Computed values

Fe2CoSn3 (space group #65) | DFT (r2SCAN) | bulk elastic modulus: 94 GPa
HfW2N4(110) surface (space group #58) | DFT (r2SCAN) | surface energy per unit area: 2.54 J m⁻²
Sc3Ta2Pb2B8 (space group R-3m) | DFT (r2SCAN) | cell volume per atom: 12.6 Å³ per atom
HfSiSe (space group #129) | r²SCAN+rVV10 | cell volume per atom: 18.0 Å³ per atom; vs measured: volume = 18.27 Å³/atom (diffraction)
GeNF (space group #164), scheme: MBD-FI, parts: layers | HSE06+TS | HSE06 exfoliation energy E_exf with TS dispersion correction: 21.0 meV/Å^2
Ti8GaC4 (space group #87) | DFT (r2SCAN) | bulk elastic modulus: 153 GPa
CsIr2Si2(001) surface (space group #139), another cut of the same face | DFT (r2SCAN) | surface energy per unit area: 0.56 J m⁻²
ordered Mn2Ge0.5Si0.5 (space group #10) | DFT (r2SCAN) | density ρ: 6.54 g cm⁻³ | energy above the convex hull of competing phases: 103 meV per atom | cohesive energy Ec: 3.74 eV atom⁻¹ | electronic density of states at the Fermi level N(EF): 0.45 per eV per atom
Ca3SnTe4(210) surface (space group #221) | DFT (r2SCAN) | surface energy per unit area: 0.47 J m⁻²
ScWOs (space group Imma), (101) surface | DFT (r2SCAN) | E_vac − EF: 3.01 eV
Ba3PtO4 (space group #35) | HSEsol | computed VBM–CBM gap: 1.22 eV
GaTi4Se8I (space group #160) | r²SCAN+rVV10 | formation energy: -1.08 eV atom⁻¹